DFT results

[PBEsol] hexagonal TeS (P6₃mc): density = 3.444 g/cm³, mean distance to the nearest neighbour = 2.612 Å, lattice constant a = 4.386 Å, shortest distance from Te to another atom = 2.612 Å
[PET-OMat-S+D3(BJ) (machine-learned potential)] GaPSe4 (P-42c) (remark: doubtful: it relaxed to a cell whose proportions differ from the given one's by over 8%): volume = 27.0 Å³ per atom
[PET-MAD-S 1.6 (machine-learned potential)] rhombohedral lanthanum fluorosulfide (R3̄m): volume = 23.4 Å³ per atom [lab value: LaSF (P4/nmm): volume = 18.96 Å³/atom (diffraction)]
[PBEsol+DMFT] hexagonal Nb₄B₂SnS (P6̄m2): largest lasting moment of a d shell in the paramagnet = 0.072 μB, largest instantaneous moment of a d shell = 1.707 μB, mass enhancement of the quasiparticles = 1.073
[rVV10] GeSb2Se4 (R-3m), -1.5% uniaxial strain along [0001] (remark: without LO-TO splitting): highest zone-center phonon frequency = 192 cm⁻¹
[LDA] trigonal Mg₂ZnO₃ (P3̄m1): volume = 9.1 Å³ per atom
[WC] orthorhombic Fe₃Se (Cmcm): net magnetic moment = 1.96 μB per atom
[r2SCAN+D3(BJ)] SnWMoS6 (Cm), +2% uniaxial strain along [010], other dimensions held (remark: without LO-TO splitting): highest zone-center phonon frequency = 425 cm⁻¹